When rhombohedral Rh3 Tc2 (space group R-3m, No. 166) is calculated with DFT-r2SCAN, the ΔEf is -0.09 eV/atom.

We ran r²SCAN+rVV10 on tetragonal Ba2 Br1 In1 O3 (space group P4/nmm, No. 129) and found that its mass per unit volume is 6.18 g/cm³, its E_hull (compound itself excluded from the hull) is -29 meV/atom and its atomization energy per atom is 5.00 eV/atom.

We ran DFT-r2SCAN on hexagonal B2 Co3 Dy1 (space group P6/mmm, No. 191) and found that its modulus of rigidity (G) is 142 GPa and its modulus of elasticity in tension is 348 GPa.

We ran PBE0 on HfMo2O8 (space group P4/nnc) and found that its ΔEf is -2.37 eV/atom.

We ran r²SCAN+rVV10 on orthorhombic Cs2 Ga1 Na1 P2 (space group Ibam, No. 72) and found that its magnetization M is 0.00 μ_B/atom.

We ran derived from perturbation theory for the dielectric response (r²SCAN) on orthorhombic I1 O2 Ta1 (space group Cmcm, No. 63) and found that its largest principal refractive index is 2.56 and its maximum principal-axis Born charge Z* for Ta is 9.79 e.

When rock-salt caesium fluoride is calculated with DD-r²SCANH with spin-orbit coupling, the calculated bandgap energy is 10.15 eV. Measurements on it find a band gap of 9.9 eV.

When ErNb4C5 (space group C2/m) is calculated with DFT-r2SCAN, the logarithmic average phonon frequency ω_log in r2SCAN is 24.3 meV, the clean-limit London penetration depth (r2SCAN) is 58 nm, the ξ0 (clean limit, r2SCAN) is 24 nm, the superconducting gap variation over the Fermi surface (r2SCAN) is 19 %, the λep⟨(ħω)²⟩ with the r²SCAN functional is 1370 meV² and the pair-breaking current density in the absence of defects is 124 MA/cm².

We ran r²SCAN+rVV10 on Li5Cd2Bi5 (space group P4mm) and found that its width of the energy window where the principal components of Re ε differ in sign is 0.00 eV, its chroma C* is 4, its lightness index L* is 89, its color coordinate a* is -1, its colour coordinate b* is 4 and its lowest principal plasma energy is 3.80 eV.

We ran DFT-r2SCAN on cubic Ba2 Bi1 O6 Sc1 (space group Fm-3m, No. 225) (remark: without LO-TO splitting) and found that its highest Γ-point phonon frequency is 713 cm⁻¹.

We ran linear response in PBEsol on tetragonal Ge3 Pt2 Zn1 (space group P-4m2, No. 115) and found that its dimensionless e-ph coupling constant is 0.47.

We ran r²SCAN+rVV10 on monoclinic Cl1 Hg2 Sb3 (space group C2/c, No. 15) and found that its magnetization M is 0.00 μ_B/atom.

We ran r²SCAN, for the best-conducting or the mean polarisation on K3Au5Cd2 (space group Cmmm) and found that its Epl of the lowest plasmon mode (best-conducting or average polarization) is 6.02 eV.

We ran DFT-r2SCAN on orthorhombic Lu1 Re1 Si1 (space group Pnma, No. 62) and found that its mass per unit volume is 12.67 g/cm³, its E_hull (compound itself excluded from the hull) is 22 meV/atom, its atomization energy per atom is 6.13 eV/atom and its density of states at the Fermi level is 0.32 per eV per atom.

We ran scattering in proportion to the density of states in r²SCAN with spin-orbit coupling on BaSiH6 (space group R-3m) (temperature: 600, doping: 21) and found that its Seebeck coefficient at 600 K and a hole concentration of 10²¹ cm⁻³ with a scattering rate proportional to the density of states is 60 μV/K.

We ran r²SCAN+rVV10 on tetragonal Li1 Te2 (space group I4/mmm, No. 139) and found that its magnetization M is 0.00 μ_B/atom.

We ran the Bethe-Salpeter equation (on r²SCAN's bands) on rhombohedral Cl1 F1 N2 Th2 (space group R3m, No. 160) and found that its BSE binding energy of the lowest singlet exciton is 0.510 eV and its energy of the lowest singlet exciton relative to the lowest triplet is 49.3 meV.

We ran DFT-PBEsol on cubic As1 Pt1 S1 (space group P213, No. 198) (wavelength: 633, thickness: 200) and found that its chroma C* is 7, its solar absorptance of a flat surface is 52 %, its visible light transmission (VLT) at 200 nm film thickness is 0.0 %, its width of the energy window where the principal components of Re ε differ in sign is 0.00 eV and its difference in %R between polarizations (λ = 633 nm) is 0 points.

We ran DFT-PBEsol on LiMgTl2 (space group Fm-3m) and found that its ΔEf is -0.18 eV/atom.

We ran DFT-r2SCAN on orthorhombic Ba1 Ca1 Nb2 O6 (space group Imm2, No. 44) and found that its mass per unit volume is 5.78 g/cm³, its E_hull (compound itself excluded from the hull) is 84 meV/atom, its atomization energy per atom is 6.44 eV/atom and its density of states at the Fermi level is 0.27 per eV per atom.

We ran r²SCAN+rVV10 on hexagonal B2 Nd1 Pt6 (space group P6/mmm, No. 191) (remark: 4f moments left out) and found that its magnetization M is 0.00 μ_B/atom.

When tetragonal Ag1 Au1 Pd2 (space group I4/mmm, No. 139) is calculated with DFT-r2SCAN, the average volume per atom is 16.1 Å^3/atom.

When WC-type zirconium monotelluride is calculated with r²SCAN+D4, the magnetization M is 0.00 μ_B/atom.

When orthorhombic Al1 Na1 S1 Se1 (space group Pna21, No. 33) (temperature: 300) is calculated with Boltzmann equation in r²SCAN, the mean phonon thermal conductivity at 300 K calculated with the r2SCAN functional is 1.99 W m⁻¹ K⁻¹, the lattice thermal conductivity along the least conductive direction at 300 K (BTE, r2SCAN) is 1.74 W m⁻¹ K⁻¹, the max-to-min anisotropy ratio of the phonon thermal conductivity at 300 K from r²SCAN BTE calculations is 1.42, the average frequency-normalised phonon linewidth at 300 K (Boltzmann transport, r2SCAN) is 3.8 % and the wave-like tunneling fraction of the lattice thermal conductivity at 300 K from the Boltzmann transport equation with r2SCAN is 11 %.

We ran linear response in PBEsol on PdGaSi (space group F-43m) and found that its dimensionless e-ph coupling constant is 0.66.

We ran r²SCAN+rVV10 on monoclinic Cs2 S2 Se2 Te1 (space group C2/m, No. 12) and found that its average volume per atom is 33.3 Å^3/atom.

We ran DD-r²SCANH with spin-orbit coupling on CaPbClF3 (space group P4/nmm) and found that its excess of the smallest direct bandgap over the fundamental bandgap at the DD-r2SCANH level is 0.11 eV.

We ran rev-vdW-DF2 on hexagonal diyttrium dioxide sulfide (space group P-3m1, No. 164) and found that its average volume per atom is 16.3 Å^3/atom.

We ran phonons alone in r²SCAN, at 300 K on tetragonal As1 Cd2 Ge1 K2 (space group P4mm, No. 99) and found that its electronic mean free path ℓ at T = 300 K calculated with r²SCAN is 14.8 nm.

We ran phonons alone in PBEsol, at 300 K on trigonal Ag1 Al4 (space group P-3m1, No. 164) and found that its electron mean free path λ (300 K) is 13.7 nm.

When rhombohedral B1 Hf4 Se3 (space group R3m, No. 160) is calculated with DFT-r2SCAN, the ΔEf is -1.22 eV/atom.

When LuPt2 (space group Imma) is calculated with DFT-r2SCAN, the magnetization M is 0.00 μ_B/atom.